DFT results

orthorhombic PbGeSe2 (Pmc21, orthorhombic); rVV10; G_H 14.83 GPa; aggregate Young's modulus Y (VRH) 38.45 GPa; Poisson's ratio (Voigt–Reuss–Hill average) 0.297
monoclinic HfZrSe4 (P21/m, monoclinic), two-dimensional (2D) nanosheet, layer number N = 1; PBE; E_vac − E_VBM 5.59 eV
In2Ga2P3As (Pmm2); PBEsol; cell parameter a 4.020 angstrom; unit cell dimension b 8.068 angstrom; lattice parameter c 5.741 angstrom
orthorhombic Al4AsSb3 (Pmm2, orthorhombic); PBEsol; V/N 27.5 A^3/atom
L10 PdAu(1 1 0) surface, t_film = 8.0 Å; PBE (remark: doubtful); mean density of states in a window of roughly ±0.2 eV centred on E_F 0.961 states/eV per atom
tetragonal IrCuAl2 (P4/mmm, tetragonal); PET-MAD-S 1.6 (machine-learned potential); single-crystal elastic constant C44 116.5 GPa
RbSbF6 (R-3), (11-20) surface, 11.6 Å film; LDA (remark: doubtful: it includes the strain energy of another functional's geometry); E_surf 0.18 J/m²
Fe2PCl, Si atom occupying a P lattice site (Si_P) in a sheet, x_Si = 25%; LDA; mean density of states in a window of roughly ±0.4 eV centred on E_F 0.889 states/eV per atom; spin polarization around the Fermi energy -18.00 %
alpha-Si3N4; HSE06@PBE; calculated max. energy gap near E_F 6.172 eV; calculated highest occupied to lowest unoccupied eigenvalue gap 6.172 eV [experimental value: optical gap 5.6 eV (powder, diffuse reflectance edge)]
rhombohedral ScInAl2N4 (R3m, rhombohedral), C atom occupying a N lattice site (C_N) (next to 3 Al and 3 In), substitution level 1/16; LDA (remark: doubtful: the moment doesn't fit the electron count, so bands are partly filled on this k-mesh); net spin magnetisation per cell 0.705 μB; maximum local spin moment 0.295 μB
Ga8Te3SeS4, two-dimensional (2D) nanosheet; LDA (remark: doubtful); E_vac − E_VBM 5.60 eV
alpha-GeS; r2SCAN; calculated electronic band gap 1.26 eV [experimental value: band gap 1.6 eV]